DFT results

Formula, Symmetry, System, Functional, Remark, Volume [Å^3/atom], observed
CdZn2Te3, Cc, -, DFT-r2SCAN, -, 30.6, -
FeSi-type GaPd, -, -, DFT-HSE06, -, 14.8, "volume 14.68 Å³/atom (295 K, diffraction)"
Pb3S2Se4Sn3, "P-3m1, No. 164", uniaxial [1-100] strain of +1.5%, PET-OMAD-S (machine-learned potential), -, 26.5, -
As2BaHfO8, "C2/m, No. 12", -, DFT-HSE06, -, 16.1, -
In5GaAs6, P-4m2, -, SCAN+rVV10, -, 27.1, -
Sr2AgGa3, P-6m2, -, SevenNet-0 (machine-learned potential), -, 26.8, -
FeRuScZr, "F-43m, No. 216", -, DFT-r2SCAN, -, 16.1, -
Rb2LiYBr6 elpasolite, Fm-3m, -, DFT-HSE06, -, 33.4, -
Ag2NiO4Pt, "P2/m, No. 10", uniaxial [010] strain of -3%, PET-OMat-S (machine-learned potential), -, 13.2, -
Zn6HgS6Se, R3m, -, DFT-HSE06, -, 21.2, -
S2Se4Zr3, "R3, No. 146", under an applied pressure of 1.5 GPa, GFN1-xTB (tight binding), doubtful: it relaxed to a cell whose proportions differ from the given one's by over 8%, 22.7, -
Cu3KO2, "P-3m1, No. 164", -, AM05, -, 18.3, -
CdGeIn2N4, "I-42m, No. 121", -, DFT-PBEsol, -, 14.2, -
NZn2, "Pnnm, No. 58", -, DFT-PBEsol, -, 12.0, -
Au3CsK2, "P4/mmm, No. 123", -, DFT-PBEsol, -, 31.1, -
MgMoPd6, P4/mmm, -, DFT-PBEsol, -, 14.7, -